Calculated properties

When alpha-lithium metaaluminate (#166) (ε_[0001] = -1.5%, uniaxial) is calculated with PET-OMat-S (machine-learned potential), the ΔE vs. the undeformed cell is 1.412 meV per atom and the σ (uniaxial, tension positive) is -3.687 GPa.
When wurtzite boron phosphide ((0001) plane strained biaxially by +2%) is calculated with PBEsol (remark: without LO-TO splitting), the highest-frequency Γ mode without LO–TO splitting is 784 cm^-1. When unstrained BP (zinc blende, F-43m) is measured, the highest zone-centre phonon is 794 cm⁻¹ (300 K, Raman scattering).
We ran rVV10 on B2NP (#122) and found that its calculated minimum vertical band gap is 2.506 eV.
When TaNbC (#156) is calculated with SevenNet-l3i5 (machine-learned potential), the ΔE_f is -0.58 eV/atom.